Simulation summary

Formula & Space group & System & Functional & Remark & Average volume per atom [Å3/atom] & experiment \\
\hline
Re & Pm$\bar{3}$n & - & EAM (force field) & - & 14.7 & Re (P63/mmc): volume = 14.71 Å³/atom (diffraction) \\
AuCuIn$_2$Te$_4$ & I$\bar{4}$ & - & HISS+SOC & - & 31.4 & - \\
Rb$_2$VCl$_3$F & Immm & - & HSE06 & not the ground state & 25.7 & - \\
rhombohedral CsZn2BO3Cl2 & R32 & (0001) plane strained biaxially by -0.5% & SevenNet-0 (machine-learned potential) & - & 23.9 & - \\